Calculated properties

formula, symmetry, case, method, remark, ω_max(Γ) [1/cm], lab value
nickel monoxide (NiO), #131, -1% uniaxial strain along [100], SevenNet-l3i5 (machine-learned potential), without LO-TO splitting, 476, "unstrained NiO (R-3m): highest zone-centre phonon = 398.6 cm⁻¹ (295 K, infrared reflectivity)"
cadmium(II) selenide (CdSe), #194, -, DFT (r2SCAN), without LO-TO splitting, 163, -
Nb4VSi, #124, -, MACE-MPA-0 (machine-learned potential), without LO-TO splitting, 313, -
PtV2P2Br2, C2/m, -, DFT (PBE), without LO-TO splitting, 426, -
Cd8S2Se3Te3, Pmm2, -, SevenNet-l3i5 (machine-learned potential), without LO-TO splitting, 256, -
LiAg2Ge, #225, -, MACE-MPA-0 (machine-learned potential), without LO-TO splitting, 312, -
orthorhombic tridymite (silicon(IV) oxide), #20, +1% biaxial strain in the (001) plane, DFT (PBE), without LO-TO splitting, 1215, unstrained SiO2 (P42/mnm): highest zone-centre phonon = 966.2 cm⁻¹ (Raman)
wurtzite BeO, P63mc, +3% uniaxial strain along [0001], DFT (PBEsol), without LO-TO splitting, 858, "unstrained BeO (bromellite, P63mc): highest zone-centre phonon = 1097 cm⁻¹ (Raman)"
half-Heusler TiPtSn, -, +3% biaxial strain in the (001) plane, DFT (PBEsol), without LO-TO splitting, 229, -
Al2PAs, R3m, -, DFT-LDA, without LO-TO splitting, 423, -
PdPtNi2, #166, -, PET-OMat-S (machine-learned potential), without LO-TO splitting, 250, -
Ru2CoNi2Si10, #160, -, MACE-MPA-0 (machine-learned potential), without LO-TO splitting, 354, -
YSc, P-6m2, -, DFT (PBEsol), without LO-TO splitting, 193, -
Sc2H3P3O9, P63/m, +1.2% biaxial strain in the (0001) plane, DFT (PBE), without LO-TO splitting, 2421, -
ordered Si0.5Ge0.5, #156, -1% biaxial strain in the (10-10) plane, DFT (PBEsol), without LO-TO splitting, 484, "Si0.5Ge0.5 (diamond-type random alloy, Fd-3m): highest zone-centre phonon = 490 cm⁻¹ (film, 300 K, Raman scattering)"
K2TaF4Cl2, #123, -, DFT-LDA, doubtful: it relaxed to a cell whose proportions differ from the given one's by over 8%; without LO-TO splitting, 605, -
zincblende gallium(III) antimonide, #216, +3% uniaxial strain along [111], MACE-MPA-0 (machine-learned potential), without LO-TO splitting, 196, "unstrained GaSb (zinc blende, F-43m): highest zone-centre phonon = 225.6 cm⁻¹ (Raman scattering)"
BiInGa2O6, #164, -, SevenNet-l3i5 (machine-learned potential), without LO-TO splitting, 624, -
Al6PAs3Sb2, #8, -, PET-OMAD-S (machine-learned potential), without LO-TO splitting, 403, -
MgSc2C2, #187, "+1% biaxial strain in the (0001) plane, other dimensions held", AM05, without LO-TO splitting, 583, -
ordered Sc0.5In0.5N, #166, "-2.4% biaxial strain in the (0001) plane, other dimensions held", DFT (PBEsol), without LO-TO splitting, 621, -
HfTa2, Fd-3m, -, DFT (PBE), without LO-TO splitting, 227, -
lithium metaaluminate (LiAlO2), #65, -, SevenNet-l3i5 (machine-learned potential), without LO-TO splitting, 723, -
zincblende Sn0.5Ge0.5, -, -, r²SCAN+rVV10, without LO-TO splitting, 240, -